According to optB88-vdW, 2H-CuO$_2$Sc [P6$_3$/mmc] has an atomic volume of 12.9 Å^3/atom. When it is measured, the volume is 12.74 Å³/atom (290 K, diffraction).

At the DFT-HSE06 level, Mg2SiTe2Se2 [Fmm2] shows a computed band-gap energy of 2.91 eV.

According to TM, tetragonal AsCaNi$_2$Si [I4mm] has an E$_{form}$ of -0.70 eV atom⁻¹.

According to SevenNet-0 (machine-learned potential), InSb [Cmcm] (remark: doubtful) has an atomic volume of 30.0 Å^3/atom. In experiments on InSb (F-43m), the volume is 33.98 Å³/atom (diffraction).

According to WC, cubic Al$_3$Cu [Pm-3m] has a D(E) averaged from about 0.2 eV below to about 0.2 eV above E$_F$ of 0.356 states/eV per atom and an average Fermi velocity of 12.11 10⁵ m/s.

At the r2SCAN+D4 level, CaCdSi2N4 [I-4] (on the lattice of CaZnSi2N4) shows a softest optical mode frequency at q = 0 (negative if unstable) of 158.0 cm^-1, a relative permittivity ε$_r$ (electronic contribution, averaged over directions) of 4.946 and a long-wavelength refractive index n$_∞$ averaged over polarisation directions of 2.224.

At the DFT-PBEsol level, RbP3 [I4/mcm] (remark: doubtful) shows a relative permittivity ε$_r$ (electronic contribution, averaged over directions) of 5.832 and a long-wavelength refractive index n$_∞$ averaged over polarisation directions of 2.415.

According to SOGGA, orthorhombic AsGaIn$_4$P$_4$ [Imm2] has a hole effective mass (harmonic mean over directions) of 0.111 mₑ.

According to rev-vdW-DF2, rhombohedral BaLa$_2$Pt [R3m] (on the lattice of BaLa2Co) has a D(E) averaged from about 0.2 eV below to about 0.2 eV above E$_F$ of 1.334 states/eV per atom and an average Fermi velocity of 1.983 10⁵ m/s.

At the PET-MAD-S 1.6 (machine-learned potential) level, hexagonal AuC$_2$SiTi$_4$ [P-6m2] shows an atomic volume of 13.3 Å^3/atom.

According to DFT-r2SCAN, triclinic HfSe$_8$Ti$_3$ [P1] has an E$_{form}$ of -1.17 eV atom⁻¹.

At the HSE06+BSE level, rhombohedral CdMgS$_2$ [R3m] (-1.5% biaxial strain in the (0001) plane) shows a refractive index n at 589 nm with electron-hole interaction of 2.468.

According to DFT-HSE06, trigonal Al$_9$CuRu$_2$ [P-3m1] has an E$_{form}$ of -0.33 eV atom⁻¹.

According to DFT-HSE06, orthorhombic Cd$_4$SSe$_4$Zn [Imm2] (+3% shear strain between [100] and [010]) has a mean nearest-neighbor separation of 2.579 Å, a shortest bond length from Cd to its first coordination sphere of 2.563 Å and a distance from Cd to its farthest first-shell neighbor of 2.647 Å.

At the DFT-HSE06 level, tetragonal CaPtZn$_2$ [P4/mmm] shows a computed band-gap energy of 0.00 eV.

According to DFT-r2SCAN, orthorhombic AlO$_4$P [Cmmm] has a ρ of 4.216 g/cc, a mean nearest-neighbor separation of 1.717 Å, a lattice constant a of 5.776 Å, a lattice constant b of 6.195 Å, a c lattice constant of 2.684 Å and an avg. NN distance at the P site (6 neighbors) of 1.721 Å. Measurements on AlO4P (berlinite, P3121) find a density of 2.618 g/cm³ (calculated from X-ray cell).

According to PBEsol+U, AgCuAsO4 [I-4] has a net magnetization of 0.14 μB per atom.

At the DFT-PBEsol level, In4GeS3 [I4/mmm] shows a D(E) averaged from about 0.2 eV below to about 0.2 eV above E$_F$ of 0.256 states/eV per atom.

According to DFT (LDA), trigonal C$_3$Hf$_2$Ta [P-3m1] has an atomic volume of 11.6 Å^3/atom.

According to optB88-vdW, tetragonal HfRuZnZr [I4/mmm] has an E$_{form}$ of -0.47 eV atom⁻¹.

According to DFT-HSE06, rhombohedral BaO$_8$Sr$_2$V$_2$ [R3m] has an E$_{form}$ of -2.95 eV atom⁻¹.

At the rVV10 level, NS2O [P-1] (at 6 GPa) (remark: without LO-TO splitting) shows a highest-frequency Γ mode without LO–TO splitting of 1098 cm^-1.

At the HSEsol level, tetragonal AgIn$_3$P$_2$Se$_2$ [P-4m2] shows a computed band-gap energy of 0.81 eV.

According to PET-OMAD-S (machine-learned potential), triclinic AsIn$_3$Te$_4$Zn [P1] has an atomic volume of 31.6 Å^3/atom.